| Crystal | Symmetry | Case | Method | Remark | Result | experiment |
|---|---|---|---|---|---|---|
| Na3AlF6 | I4/mmm, No. 139 | at 20 gigapascals | MS-PBEl | - | volume per atom 11.4 A^3/atom | Na3AlF6 (P21/c) at ambient pressure: volume 11.79 Å³/atom (295 K, diffraction) |
| PtPd5 | P-62m, No. 189 | - | r2SCAN | - | volume per atom 15.1 A^3/atom | - |
| Sc4GeSe3 | Pmmm, No. 47 | - | PET-OMAD-S (machine-learned potential) | - | volume per atom 19.8 A^3/atom | - |
| Ca2SiO4 | I4/mmm | at 16 GPa | HSE06 | - | bulk modulus K 238 GPa | Ca2SiO4 (P21/c) at ambient pressure: bulk modulus 103 GPa (powder) |
| B7As3Sb4 | R3, No. 146 | - | PBEsol | - | volume per atom 16.0 A^3/atom | - |
| ScTiRu6B | I-4m2 | - | r2SCAN | doubtful: two programs disagree under PBEsol | refractive index at 589 nm 4.329 | - |
| Cs2GeBr4 | I4/mmm, No. 139 | - | PBE0 | - | volume per atom 39.7 A^3/atom | - |
| Sn3SSe3Te2 | P3m1, No. 156 | 25% unlike-species pairs, P3m1 ordering | r2SCAN+D3(BJ) | - | N(E) within ~0.4 eV of EF 0.228 states/eV per atom | - |